DFT results

We ran HSE06 on a neutral Ni interstitial in Hf2Ni3CuAl2 (P3m1) (32-atom cell) and found that its density of states within about 0.4 eV of the Fermi level is 0.384 states/eV per atom.
When a substitutional In impurity at the Zr site in Se3TeWZr (P-3m1) (25% In) is calculated with r2SCAN+rVV10, the density of states within about 0.4 eV of the Fermi level is 0.265 states/eV per atom.
When the (11-20) surface plane of Co2Ni3Pd2 (R3m) (6.4 Å film) is calculated with r2SCAN, the net moment is 1.01 μB per atom.
We ran HSE06 on a neutral Al-on-Cu antisite defect in Al9Cu2Ir (P4/mmm) (48-atom cell, from the pure elements) (remark: doubtful: it includes the strain energy of another functional's geometry) and found that its defect formation energy is 0.24 eV.
When the (1 0 0) surface plane of layered perovskite O4Sr2Ti (3.9 Å film) is calculated with r2SCAN+SOC, the computed band gap is 3.41 eV. In the lab, bulk O4Sr2Ti (I4/mmm) shows a band gap of 3.52 eV (powder, 295 K, diffuse reflectance).
When a neutral Bi-on-I antisite in a sheet of Bi2O2BrI (24-atom cell) is calculated with HSE06 (remark: doubtful: the run may have ended in a false, metastable or unconverged electronic or spin state), the work function is 5.73 eV.
When a substitutional Ni impurity at the Sc site in rock-salt SSc (Fm-3m) (1 in 16) is calculated with PBEsol+DMFT, the largest lasting moment of a d shell in the paramagnet is 0.022 μB and the largest instantaneous moment of a d shell is 0.930 μB.
When a substitutional Bi impurity at the Se site (site 3 of 4) in Cd5HgSe6 (R3) (1 in 12) is calculated with r2SCAN+D3(BJ), the substitution energy is 2.80 eV.
We ran SevenNet-l3i5 (machine-learned potential) on CoCuNi2 (I4/mmm) and found that its energy of formation is 0.06 eV per atom.
When the (11-20) surface plane of AlSc4Zn3 (R-3m) (11.7 Å film) is calculated with HSE12, the density of states within about 0.2 eV of the Fermi level is 0.597 states/eV per atom.
When Al3CoSi2Y3 (P31m) is calculated with r2SCAN, the lattice constant a is 6.850 Å and the lattice constant c is 4.156 Å.
When the (1 1 0) surface plane of BaBiHgRb (F-43m) (5.9 Å film) is calculated with MS-PBEl (remark: doubtful: it includes the strain energy of another functional's geometry), the surface energy is 0.16 J/m².
We ran r2SCAN on a substitutional Mg impurity at the Mo site in β-Mn-type Al2CMo3 (1 in 12) and found that its density of states within about 0.4 eV of the Fermi level is 0.511 states/eV per atom.
When Ag2Co2Cu (C2/m) is calculated with PET-OMat-S (machine-learned potential), the shear modulus (Hill average) is 34.57 GPa, the Young's modulus (Hill average) is 94.40 GPa, the Poisson's ratio (Hill average) is 0.365, the longitudinal speed of sound in a polycrystal is 4.157 km/s, the transverse speed of sound in a polycrystal is 1.914 km/s and the elastic Debye temperature is 266.5 K.
When a neutral Ni-on-Y antisite defect in CuNiYZn (R3m) (32-atom cell, from the pure elements) is calculated with MACE-MPA-0 (machine-learned potential), the defect formation energy is 2.73 eV.
When a substitutional Y impurity at the Sr site (site 2 of 3) in CaO6Sr5 (C2/m) (5% Y) is calculated with r2SCAN, the lattice constant a is 6.230 Å, the lattice constant b is 10.79 Å, the lattice constant c is 6.217 Å, the mean distance from the doped site to its 6 nearest neighbours is 2.352 Å and the change in volume per atom is -1.039 %.